Computed values

At the Meep, on r²SCAN+rVV10 level, orthorhombic Ti3Mn (No. 71) shows a wire-grid extinction ratio at 365 nm of 37.5 dB and a wire-grid transmittance at 365 nm of 66 %.

According to ensemble Monte Carlo (on r²SCAN's valleys corrected by HSE06), orthorhombic CdZn4Se4S (No. 44) has a fall of the electrons' velocity between the field of its maximum and twice that field of 36 %, a maximum drift velocity of electrons of 1.90 10⁷ cm/s, a field at which electrons reach 90% of their maximum velocity of 26 kV/cm, an electron mobility along the field by Monte Carlo of 810 cm²/(V s), a field at the electrons' peak velocity of 34 kV/cm and a mean energy of electrons at 20 kV/cm of 0.087 eV.

At the TASK level, zinc-blende AlAs shows a calculated band gap of 2.44 eV. As measured, AlAs (F-43m) has a band gap of 2.2 eV (298 K).

According to r2SCAN, monoclinic BaBi2O4 (No. 12) has a calculated band gap of 3.06 eV.

According to Boltzmann equation in r²SCAN, chalcopyrite ZnSnP2 (No. 122) has a share of the lattice thermal conductivity that is tunnelling between modes at 300 K by the Boltzmann equation in r2SCAN of 0.45 %, a ratio of the best direction's lattice thermal conductivity to the worst's at 300 K by the Boltzmann equation in r2SCAN of 1.03, a lattice thermal conductivity in its worst direction at 300 K by the Boltzmann equation in r2SCAN of 37.87 W/(m K), a mean width of the phonons, as a share of their frequency, at 300 K by the Boltzmann equation in r2SCAN of 0.36 %, a mean lattice thermal conductivity at 300 K by the Boltzmann equation in r2SCAN of 38.19 W/(m K) and a mean lattice thermal conductivity in r2SCAN at 300 K in grains of 20 nm of 4.27 W/(m K). Experiment gives it a thermal conductivity of 4.2 W/(m K) (polycrystal, 300 K, flash thermal diffusivity).

According to PBEsol, a (100) slab of orthorhombic Y2AlGe3 (No. 62) has a surface energy of 0.97 J/m².

According to r²SCAN+rVV10, monoclinic RbHoBr4 (No. 15) has an energy of formation of -2.06 eV per atom.

At the r2SCAN level, MnSn2 (I4/mcm) shows a net moment of 0.00 μB per atom.

According to HSE06, monoclinic Hg2ZnSe3 (No. 9) has a calculated band gap of 0.58 eV.

At the r2SCAN level, hexagonal Ba3FeRu2O9 (No. 194) shows a bulk modulus of 131 GPa.

According to HSE06, tetragonal MgGaAlTe4 (No. 82) has a calculated least direct gap of 2.51 eV, a density of 4.58 g/cm³ and an energy above competing phases of -3 meV/atom.

According to Meep, on r²SCAN, rhombohedral Hf6ON (No. 148) has a wire-grid extinction ratio at 248 nm of 23.6 dB and a wire-grid transmittance at 248 nm of 44 %.

According to HSE06, Hf3Ni3Sb4 (I-43d) has a lattice thermal conductivity in its best direction at 300 K by the Boltzmann equation in HSE06 of 3.13 W/(m K).

According to Boltzmann equation in the hybrid HSE06, perovskite GdScO3 has a share of the lattice thermal conductivity that is tunnelling between modes at 300 K by the Boltzmann equation in HSE06 of 11.74 % and a mean width of the phonons, as a share of their frequency, at 300 K by the Boltzmann equation in HSE06 of 3.10 %.

According to HSE06, monoclinic ZrO2 (No. 12) has a calculated least direct gap of 6.35 eV, a density of 4.63 g/cm³ and an energy above competing phases of 64 meV/atom. In experiments on ZrO2 (monoclinic, P21/c), the smallest direct gap is 5.3 eV (electron energy loss spectroscopy). In experiments on ZrO2 (α, monoclinic, P21/c), the density is 5.68 g/cm³ (293 K).

At the r²SCANh level, monoclinic Sr2Ti6O11N2 (No. 12) shows a calculated band gap of 3.28 eV.

At the r²SCANh level, orthorhombic Ta3O8 (No. 51) shows a calculated band gap of 0.00 eV.

According to r²SCAN+rVV10, the (010) surface of Sc3Zn2Al (Cmmm) has a work function of 3.80 eV.

According to r2SCAN, orthorhombic La2AlTe (No. 63) (remark: the magnetic order is undecided) has a net moment of 0.06 μB per atom.

According to AMSET without the carriers' screening of phonons (r²SCAN's bands fitted to HSE06's, with spin-orbit coupling), monoclinic Cu2SiTe3 (No. 9) has a Seebeck coefficient with 10¹⁹ holes per cm³ at 600 K by AMSET of 311 μV/K, a rate at which polar phonons scatter holes in the pure crystal at 600 K of 14.7 per ps and a share of polar phonons in the pure crystal's scattering of holes at 600 K of 82 %.

According to r2SCAN, a (001) slab of orthorhombic Sr2Au5Zn5 (No. 47) has a surface energy of 0.80 J/m².

According to linear response in r²SCAN, NaBaSi (Cmcm) has an electron-phonon coupling λ of 0.24.

According to r2SCAN, a (110) slab of tetragonal ZrTaC2 (No. 123) has a work function of 3.38 eV.

At the r²SCAN+rVV10 level, tetragonal In4PbBi3 (No. 140) shows a ratio of the second-greatest to the greatest of the three principal plasma energies of 1, a share of sunlight that a flat surface absorbs of 20 %, a transmittance of daylight through a film 10 nm thick of 12 %, a plasmonic quality −ε1/ε2 at 1550 nm of 0.09, a reflectance at 1550 nm of 79 % and a contrast of the reflectance between polarisations at 1550 nm of 8 points.